DFT results

| crystal | space group | case | theory | remark | result | expt. |
|---|---|---|---|---|---|---|
| cuprite Cu2O | - | - | PET-OMat-S (machine-learned potential) | without LO-TO splitting | top zone-centre optical mode 617 cm⁻¹ | highest zone-centre phonon 605 cm⁻¹ (cuprite, single crystal, infrared reflectance with Kramers-Kronig transformation) |
| PdNi3Si4 | Pm, #6 | - | WC | - | density of states N(E) averaged over approximately EF ± 0.2 eV 0.258 states/eV per atom | - |
| K2TaBiO6 | P4/mmm, #123 | - | DFT (PBEsol) | - | density of states N(E) averaged over approximately EF ± 0.2 eV 0.257 states/eV per atom | - |
| Cu3VSeS3 | R3m, #160 | +2.25% biaxial strain parallel to (0001), zero out-of-plane strain | PBE0 | - | calculated smallest valence-to-conduction band gap at the same k-point 3.111 eV | - |